{"formula": "HfLaTlO4", "sg": "P4/nmm, No. 129", "xc": "r²SCAN+rVV10", "density ρ [g/cc]": 8.78, "energy above the lowest-energy combination of other phases [meV per atom]": 98, "cohesion energy [eV atom⁻¹]": 6.64}
{"formula": "SbB3O6", "sg": "C2, No. 5", "xc": "DFT-r2SCAN", "density ρ [g/cc]": 3.76, "energy above the lowest-energy combination of other phases [meV per atom]": -26, "cohesion energy [eV atom⁻¹]": 6.10}
{"formula": "WSiO5", "sg": "C2/c, No. 15", "xc": "G0W0 with spin-orbit coupling", "theoretical electronic band gap [eV]": 4.22}
{"formula": "MgCrVO4", "sg": "Imma", "xc": "r²SCAN+U", "largest atomic magnetic moment [μB]": 2.44, "magnetisation μ_0M [T]": 0.16, "energy of the lowest non-ferromagnetic order relative to the ferromagnetic state [meV per magnetic atom]": -33}
{"formula": "orthorhombic antiperovskite Sr3SiO", "xc": "r²SCAN+rVV10", "density ρ [g/cc]": 4.02, "energy above the lowest-energy combination of other phases [meV per atom]": -24, "cohesion energy [eV atom⁻¹]": 4.23}
{"formula": "(010)-oriented Ag2GeTeS2 surface", "sg": "Imm2, No. 44", "xc": "r²SCAN+rVV10", "surface energy σ [J m⁻²]": 0.40}
{"formula": "NiAs-type CuSn", "sg": "P63/mmc", "xc": "DFT-r2SCAN", "elastic shear modulus [GPa]": 42, "elastic modulus (E) [GPa]": 108}
{"formula": "V2O5", "sg": "P-3m1, No. 164", "xc": "r²SCAN+U", "density ρ [g/cc]": 2.24, "energy above the lowest-energy combination of other phases [meV per atom]": 63, "observed": "V2O5 (Pmmn): density 3.357 g/cm³"}
{"formula": "MgPtO3", "sg": "R-3", "xc": "G₀W₀@r²SCAN, before the exciton", "theoretical G₀W₀ quasiparticle gap (excitonic effects neglected) [eV]": 4.03}
{"formula": "Pd5MnSi", "sg": "P4/mmm, No. 123", "xc": "DFT-r2SCAN", "B_0 [GPa]": 167}
{"formula": "FeCd7Cu16O32", "sg": "I-4, No. 82", "xc": "r²SCAN+U", "elastic shear modulus [GPa]": 57, "elastic modulus (E) [GPa]": 152}
{"formula": "ZrDySb", "sg": "I4/mmm, No. 139", "xc": "DFT-r2SCAN", "remark": "4f moments left out; the magnetic order is undecided", "largest atomic magnetic moment [μB]": 0.05, "magnetisation μ_0M [T]": 0.03, "absolute value of the spin polarization at E_F [%]": 11, "energy of the lowest non-ferromagnetic order relative to the ferromagnetic state [meV per magnetic atom]": 0.0, "observed": "ordered moment 4.6 μB (powder, for Dy, 2 K, neutron diffraction)"}
{"formula": "Zn2Sr2As3", "sg": "C2/m, No. 12", "case": "neutral zinc-site vacancy", "xc": "r²SCAN+rVV10", "vacancy-induced change in total magnetic moment [μB]": 0.00}
{"formula": "Co4LaB", "sg": "P6/mmm, No. 191", "xc": "DFT-r2SCAN", "Wulff shape elongation": 1.01, "flatness of the Wulff construction": 1, "fraction of the Wulff shape covered by the predominant {hkl} family [%]": 43, "Wulff-shape surface energy Σγ_hkl A_hkl/ΣA_hkl [J m⁻²]": 1.73, "formation energy of a 5 nm nanoparticle [eV atom⁻¹]": 0.075, "ECS sphericity": 0.97}
{"formula": "SnCdAsP", "sg": "I212121, No. 24", "xc": "HSE06 with spin-orbit coupling", "difference between the direct and fundamental band gaps (HSE06+SOC) [eV]": 0.00, "HSE06 energy gap without minus with spin-orbit interaction [eV]": 0.05}
{"formula": "(114)-oriented IrRu7O16 surface", "sg": "Immm, No. 71", "xc": "DFT-r2SCAN", "surface energy σ [J m⁻²]": 1.63}